Computed values

Crystal & Space group & Case & Method & Theoretical E$_{g}$^dir [eV] & lab value \\
\hline
AlBNP & P-6m2, hexagonal & +2% strain applied along the [11-20] axis & HSE06@PBE & 0.871 & - \\
Sb$_{2}$STe$_{2}$ & R3m, rhombohedral & (0001) in-plane biaxial strain of +0.5% & HSE06@PBE & 0.599 & - \\
double perovskite Ba$_{2}$LuTaO$_{6}$ & - & - & DFT-HSE06 & 5.027 & - \\
orthorhombic Zr$_{2}$PbCdS$_{6}$ & Pmm2, No. 25 & - & DFT-r2SCAN & 1.327 & - \\
WMo3S4Se4 & P3m1 & +2% biaxial strain in the (0001) plane & PBE+D3(BJ) & 0.791 & - \\
rhombohedral BaTiO$_{3}$ & R3m, rhombohedral & - & GW (G0W0 from PBE) & 4.206 & BaTiO3 (tetragonal, P4mm): smallest direct gap 3.13 eV (single crystal, 298 K, from k^2 extrapolation, optical absorption edge) \\
SbTaC$_{2}$ & R3m, rhombohedral & - & HSE03 & 1.892 & - \\
CdPb5O6 & - & sheet & PW91 & 2.312 & - \\
cubic perovskite PbTiO$_{3}$ & - & relaxed from Pm-3m & PBE0 & 3.455 & - \\
Mg2SiSe6S & - & sheet & revPBE & 1.426 & - \\
alpha-BeBr$_{2}$ & - & -3% strain applied along the [001] axis & HSE06@PBE & 6.662 & - \\
K2WO4 & C2/m & at 3 GPa & DFT-PBE & 5.085 & - \\
chalcopyrite CdSiP$_{2}$ & - & at the lattice parameters of CdGeP$_{2}$ & HSE06@PBE & 2.214 & unstrained CdSiP2 (chalcopyrite, I-42d): smallest direct gap 2.71 eV (90 K, thermoreflectance) \\
chalcopyrite ZnSnP$_{2}$ & I-42d, tetragonal & - & DFT-PBEsol & 0.809 & band gap 1.45 eV (298 K) \\
Sn$_{2}$GeSiO$_{8}$ & Imm2, orthorhombic & - & DFT-PBEsol & 1.741 & - \\
GaAlO$_{3}$ & R3c, rhombohedral & - & SCAN & 4.333 & GaAlO3 (alloy, R-3c): band gap 6.45 eV (film, XPS energy-loss onset) \\
CdHgZn$_{2}$S$_{4}$ & P3m1, trigonal & - & HSE06@PBE & 1.558 & - \\
LaAlSc2O6 & P-3m1 & - & MS2 & 3.477 & - \\
ZrSiO4 & F-43m & - & B3LYP & 6.648 & - \\
wurtzite MgO & P63mc & +1% biaxial strain in the (11-20) plane & GW (G0W0 from PBE) & 5.645 & unstrained MgO (Fm-3m): band gap 7.6 eV \\
Pb$_{2}$AlNbO$_{6}$ & P4/mmm, tetragonal & - & DFT-PBE & 0.968 & - \\
TiSi6C7 & R3m & +1.5% uniaxial strain along [0001] & vdW-DF-C09 & 1.351 & - \\
Sr$_{2}$PbSnO$_{6}$ & C2/m, monoclinic & (001) in-plane biaxial strain of +1.5% & HSE06@PBE & 1.768 & - \\
monoclinic SrBaP4O12 & P2/m & [100], [010] shear strain component = +2.25% & DFT-PBE & 5.346 & - \\